Calculated properties

r2SCAN run on orthorhombic K2ZrO3 (potassium metazirconate) (Cmcm) finished: volume = 17.9 Å³/atom [experimental value: K2ZrO3 (Pnma): volume 18.20 Å³/atom (diffraction)]